{"compound": "cesium silver aluminum fluoride Cs2AgAlF6", "space_group": "Fm-3m", "method": "r²SCAN", "electronic dielectric constant": 2.43, "min. optical phonon freq. (Γ point) [1/cm]": 77, "maximum phonon frequency ω_max at Γ (with NAC) [1/cm]": 604}
{"compound": "γ-TiAl", "space_group": "P4/mmm", "method": "GGA-PBEsol", "formation energy from the elements [eV per atom]": -0.4, "measured": "formation enthalpy = -72.7 kJ/mol"}
{"compound": "beta-HfNCl", "method": "r²SCAN+D4", "average volume per atom [Å³ per atom]": 17}
{"compound": "tantalum iron germanide Ta4FeGe", "space_group": "P4/mcc", "method": "r²SCAN", "formation energy from the elements [eV per atom]": -0.2}